{"compound": "Nb2Cr3Al", "space_group": "R-3m", "system": "point defect Al_Nb⁰, cell size N_atoms = 24", "method": "HSE06 hybrid DFT", "density of states N(E) averaged over approximately E_F ± 0.4 eV [states/eV per atom]": 0.535}
{"compound": "MgHgZnTe3", "space_group": "Cm", "system": "point defect Cd_Hg, substituted fraction x = 1/6", "method": "vdW-DF2", "remark": "doubtful: it includes the strain energy of another functional's geometry", "substitutional energy [eV]": -1.1}
{"compound": "SrMg2Ag9", "space_group": "R-3m", "system": "point defect V_Sr⁰, cell size N_atoms = 48", "method": "r2SCAN meta-GGA", "mean radial displacement of the defect's first coordination shell (positive outward) [angstrom]": -0.046, "largest host-atom relaxation distance [angstrom]": 0.215}
{"compound": "foordite SnNb2O6", "system": "point defect Zr_Nb, 12.5% Zr doping", "method": "r2SCAN meta-GGA", "cell parameter a [angstrom]": 17.14, "lattice parameter b [angstrom]": 4.914, "cell parameter along the c axis [angstrom]": 5.609, "average nearest-neighbor distance at the 6-coordinate dopant site [angstrom]": 2.104, "relative change in mean atomic volume [%]": 0.673}
{"compound": "RuNiCuAl2", "space_group": "I4mm", "method": "PET-OMat-S (machine-learned potential)", "volume [A^3/atom]": 13}
{"compound": "MgWPt2", "space_group": "P4/mmm", "method": "r2SCAN meta-GGA", "cell parameter a [angstrom]": 2.798, "cell parameter along the c axis [angstrom]": 7.885}
{"compound": "YFe4As2", "space_group": "P42/mnm", "system": "(100) surface plane, thickness t = 7.1 Å", "method": "DFT (PBEsol)", "E_vac − E_F [eV]": 4.6}
{"compound": "Heusler TbPd2Sn", "method": "r2SCAN meta-GGA", "density of states N(E) averaged over approximately E_F ± 0.2 eV [states/eV per atom]": 0.533, "average electron speed at the Fermi level [10⁵ m/s]": 4.694, "spin polarisation of the electronic states near the Fermi level [%]": -6.34, "largest atomic spin magnetic moment [Bohr magnetons]": 5.865}
{"compound": "CaIrPtSi2", "space_group": "P4/nmm", "system": "(100) surface plane, thickness t = 4.1 Å", "method": "HSE06 hybrid DFT", "computed E_gap [eV]": 0.0}
{"compound": "Pb4Sn2S3Te3", "space_group": "P3m1", "system": "point defect Ga_Sn (next to 3 S and 3 Te), substituted fraction x = 1/6", "method": "SCAN+rVV10", "remark": "doubtful: the moment doesn't fit the electron count, so bands are partly filled on this k-mesh", "total spin magnetic moment of the cell [Bohr magnetons]": 0.555, "largest atomic spin magnetic moment [Bohr magnetons]": 0.045}
{"compound": "Hf4InN3", "space_group": "P63/mmc", "system": "point defect P_N (site 2 of 2), substituted fraction x = 1/18", "method": "DFT (PBEsol)", "density of states N(E) averaged over approximately E_F ± 0.4 eV [states/eV per atom]": 0.252}
{"compound": "PdAg2GaF6", "space_group": "P-1", "system": "(110) surface plane, thickness t = 9.7 Å", "method": "r2SCAN+SOC", "remark": "doubtful: the cells may differ in a second way, such as a distortion that only some of them made, so their differences needn't come from the stated change", "density of states N(E) averaged over approximately E_F ± 0.2 eV [states/eV per atom]": 0.357}
{"compound": "In3Al3As4Sb2", "space_group": "Cm", "system": "point defect Sb_In⁰ (next to 3 As and 1 Sb), 36-atom cell, chemical potentials of the pure elements", "method": "revTPSS", "remark": "doubtful: it includes the strain energy of another functional's geometry", "ΔE_f [eV]": 1.5}
{"compound": "B20 CoSi", "space_group": "P213", "system": "Al substituting for Co, 6.25% Al", "method": "DFT (PBEsol)", "computed occupied-unoccupied gap [eV]": 0.000}
{"compound": "AgIn5", "system": "thin film exposing the (010) face, around 13 angstroms thick, outermost indium swapped out for gallium", "method": "DFT (PBEsol)", "remark": "doubtful", "density of states N(E) averaged over approximately E_F ± 0.2 eV [states/eV per atom]": 0.434}
{"compound": "In2Ga3P2Sb3", "space_group": "Cm", "method": "PET-OMat-S+D3(BJ) (machine-learned potential)", "volume [A^3/atom]": 27}
{"compound": "antifluorite Na2Se", "space_group": "Fm-3m", "method": "HSE06 hybrid DFT", "computed largest E_g near the Fermi energy [eV]": 3.009, "computed occupied-unoccupied gap [eV]": 3.009}
{"compound": "ordered Cd0.25Zn0.75S", "space_group": "Cm", "observed": "Cd0.25Zn0.75S (alloy, P63mc): band gap 3.2 eV (film, optical absorption)", "method": "GAM", "computed minimum direct band gap [eV]": 2.252}
{"compound": "Ti2Nb2CN3", "space_group": "P4/mmm", "method": "DFT-LDA", "density of states N(E) averaged over approximately E_F ± 0.2 eV [states/eV per atom]": 0.427}
{"compound": "Bi2Sb2S3Se3", "space_group": "Pmc21", "method": "rVV10", "hole effective mass (harmonic mean over directions) [m_0]": 0.464}
{"compound": "CdAs2", "space_group": "P41212", "system": "(001) surface plane, thickness t = 15.5 Å", "method": "r2SCAN meta-GGA", "surface formation energy [J m⁻²]": 0.3}
{"compound": "Au5Ag2", "space_group": "P-1", "system": "neutral Ag vacancy, 28-atom cell, Ag-rich", "method": "SevenNet-0 (machine-learned potential)", "ΔE_f [eV]": 0.5}
{"compound": "HfV3C4", "space_group": "R-3m", "system": "(11-20) surface, 7.5 Å film", "method": "HSE06 hybrid DFT", "density of states N(E) averaged over approximately E_F ± 0.2 eV [states/eV per atom]": 0.299}
{"compound": "BaCaZnTe3", "space_group": "Cmcm", "system": "point defect V_Zn⁰, 36-atom cell, chemical potentials of the pure elements", "method": "DFT-LDA", "remark": "doubtful: it includes the strain energy of another functional's geometry", "ΔE_f [eV]": 2.2}